DFT results

formula	symmetry	system	functional	computed electronic band gap [eV]	observed
MnOsCoNi5	Pmm2, no. 25	-	revPBE	0.00	-
WGeSi	I4mm, no. 107	(100) plane strained biaxially by +2.25%	PBE+SOC	0.00	-
K4ZrCO6	C2, no. 5	lattice fixed to that of K4TiCO6	PBEsol	3.47	-
BN	P-6m2, no. 187	starting from the P-6m2 structure	LDA (VWN)	4.16	optical gap = 6.04 eV (deep-UV cryogenic micro-photoluminescence of the exciton)
Fe3PtNi8	Pmmm, no. 47	-	PBEsol	0.00	-
LaYScAlO6	I-4, no. 82	-	PBEsol	3.50	-
smithsonite (ZnCO3)	-	+1.5% biaxial strain in (0001), no Poisson relaxation	HSE06@PBE	5.74	-
CoAl3	Pm-3m	+1.2% uniaxial strain along [111]	LDA	0.00	-
cubic BaSnO3	Pm-3m, no. 221	-	PBE	0.49	band gap = 3.0 eV (cubic perovskite, indirect, approximate)
ordered KSn0.5Ge0.5Cl3	Pm, no. 6	-	PBEsol	2.72	-
zincblende CuCl	-	uniaxially strained by +1.5% along [110]	GFN1-xTB (tight binding)	1.75	unstrained CuCl (F-43m): band gap = 3.4 eV (4 K)
V3PdCu3Mg	P4mm, no. 99	lattice fixed to that of V3PdCu3Zn	PBEsol	0.00	-
ordered Cd0.5Zn0.5Se0.5Te0.5	P3m1, no. 156	-	HSE06	1.51	-
ordered Na0.5Li0.5TaO3	R32, no. 155	uniaxially strained by +1.5% along [1-100]	HSE06@PBE	4.74	-
CrFeB8	P2/m, no. 10	(001) plane strained biaxially by +2.4%	LDA	0.00	-
GaAs	-	2D form	PBEsol	0.00	-
Au4CuIn2Sn	Pmm2, no. 25	-	PBE+D3(BJ)	0.00	-
ordered Al0.75In0.25N	Cm, no. 8	uniaxially strained by +0.75% along [010]	LDA	2.28	-
RbKNb2O6	P4/mmm	+1.6% uniaxial strain along [001]	PBE	1.43	-
CuAlCl4	Cmmm	-	HSE06	2.88	CuAlCl4 (P-42c): optical gap = 4.3 eV (powder, diffuse reflectance edge)
Ge4WPbO8	P2/m	-	PBEsol	0.00	-
ordered Hf0.5Zr0.5O2	P21/m, no. 11	-	WC	4.15	-
CsNbF6	R-3, no. 148	uniaxially strained by -1.5% along [0001]	GW (G₀W₀@PBE)	9.60	-
InGa2B3N6	P3m1, no. 156	under 3 GPa pressure	HSE06@PBE	1.68	-
PtPdSe4	P21/c, no. 14	uniaxially strained by +1% along [001]	HSEsol	0.68	-
ScInN2	R-3m	-	PBE0	3.85	-
NaCl-type CeSb	-	(001) plane strained biaxially by +2%	TPSS	0.00	unstrained CeSb (Fm-3m): band gap = 0 eV (a metal, no gap)
MoO3	Pna21, no. 33	+1.5% shear deformation between [001] and [010]	r2SCAN	1.86	unstrained MoO3 (α): band gap = 3.0 eV (approximate, reported values vary from 2.7 to 3.2 eV)
W3Ti2Si4	C2/m	on the lattice of W3Zr2Si4	TPSS	0.00	-
CsO	Immm	-	PBE	1.72	-
AlN	-	2D form, isotropic in-plane strain of -1.6%	HSE06	4.14	-
InAlSb2	Cm	-	HSE06@PBE	1.13	-